Formula & Symmetry & Theory & Formation energy [eV per atom] & expt. \\
\hline
La2PdPt3Ge4 & P-4m2 & r2SCAN & -1.0 & - \\
Tl3Tb2HoTe6 & C2/m & r²SCAN+rVV10 & -1.2 & - \\
Ag(O2)F & Cmcm & r²SCAN+rVV10 & -0.5 & - \\
KNa3Rh2O6 & C2/m & r2SCAN & -1.4 & - \\
IrTe3 & P21/c & r²SCAN+rVV10 & -0.3 & - \\
CaVBr4 & C2/m & r²SCAN+U+rVV10 & -1.7 & - \\
CeFe2Al10 & Cmcm & r2SCAN & -0.3 & - \\
Ca6Rh5O15 & R32 & r2SCAN & -2.0 & - \\
CuAg4Ga2 & Cmmm & r2SCAN & 0.0 & - \\
Ca3Zn2P4 & C2/m & r2SCAN & -1.0 & - \\
Zr3RhPd2 & Cmmm & r2SCAN & -0.7 & - \\
La3Pd7Au2 & R-3m & r2SCAN & -0.8 & - \\
RbNpWO6 & Imma & r2SCAN & -2.7 & - \\
C14H17ClN2 & P-1 & r²SCAN+rVV10 & -0.1 & - \\
MnFe14Si & Cmmm & r2SCAN & 0.0 & - \\
Cs3Y2ThS6 & C2/m & r²SCAN+rVV10 & -2.1 & - \\
VCoRh2 & P4/mmm & r2SCAN & -0.3 & - \\
lanthanum iron oxide & P4mm & r²SCAN+U & -2.8 & LaFeO3 (Pnma): formation enthalpy -1351 kJ/mol, or -2.801 eV/atom (compiled experimental thermochemistry) \\
Li7Co3Mn2O12 & C2/m & r²SCAN+U & -1.9 & - \\
CrFeIr2 & Pmmm & r2SCAN & -0.2 & - \\
Mg3ZrRh2 & Amm2 & r2SCAN & -0.5 & - \\
TlIr(PO4)2 & C2/m & r2SCAN & -1.7 & - \\
C18H24O2 & P-1 & r²SCAN+rVV10 & -0.2 & - \\
Ba4AgAl & P4/mmm & r²SCAN+rVV10 & -0.1 & - \\
Sc2Zn3Ge3 & Pmmm & r2SCAN & -0.4 & - \\
Ti3MoMn2 & P4/mmm & r2SCAN & -0.1 & - \\
Pt6GaBi & P4/mmm & r2SCAN & -0.2 & - \\
Rb2AgCdBr5 & Cmc21 & r²SCAN+rVV10 & -1.3 & - \\
BaMgAsH & P3m1 & r2SCAN & -1.0 & - \\
CoSc6Te5 & C2/m & r²SCAN+rVV10 & -1.2 & - \\
Tl3La2AcTe6 & C2/m & r²SCAN+rVV10 & -1.3 & - \\
MnPtSi & Pnma & r2SCAN & -0.7 & - \\